Simulation summary

Calculations on orthorhombic K3RbSeTe4 (#44) ((001) biaxial strain, ε = -1%) with hybrid DFT (HSE06) yield a calculated bandgap energy of 1.16 eV.

With DFT (PBEsol), we obtain for Ti (P6/mmm) a polycrystalline longitudinal sound velocity of 6.508 km s⁻¹, a shear sound speed (polycrystalline) of 3.643 km s⁻¹ and a θ_D from elastic constants of 475.2 K. In experiments on Ti (P63/mmc), the longitudinal speed of sound is 6130 m/s (293 K) and the transverse speed of sound is 3.19 km/s (polycrystal). In experiments on Ti (hcp, P63/mmc), the Debye temperature is 420 K (determined near 4 K).

With DFT (PBEsol), we obtain for ReO3-type WO3 ((001) biaxial strain, ε = -2%) a calculated lowest direct band-gap energy E_dir of 1.546 eV. Experimentally, unstrained WO3 (P21/c) has a smallest direct gap of 3.5 eV (direct optical gap, photoelectrochemical).

With DFT (LDA), we obtain for BaCaF4 (P4/mmm) (+3% biaxial strain in the (001) plane) an elastic strain energy of 11.63 meV atom⁻¹ and an average in-plane stress (σ_xx + σ_yy)/2 (tensile > 0) of 3.925 GPa.

With vdW-DF-cx, we obtain for rhombohedral ordered In0.5Ga0.5Bi (#166) an atomic volume of 28.5 Å3/atom.

Calculations on trigonal ScTaFe4 (#164) with DFT (PBE) yield a magnetization M of 0.98 μB per atom.

Calculations on tetragonal Sr2NiWO6 (#127) with DFT (PBEsol) yield an atomic volume of 12.0 Å3/atom. In the lab, Sr2NiWO6 (I4/m) shows a volume of 12.22 Å³/atom (diffraction).

With PET-OMat-S (machine-learned potential), we obtain for tetragonal Be12Hf (#139) (remark: without LO-TO splitting) an ω_max(Γ) of 800 cm^-1.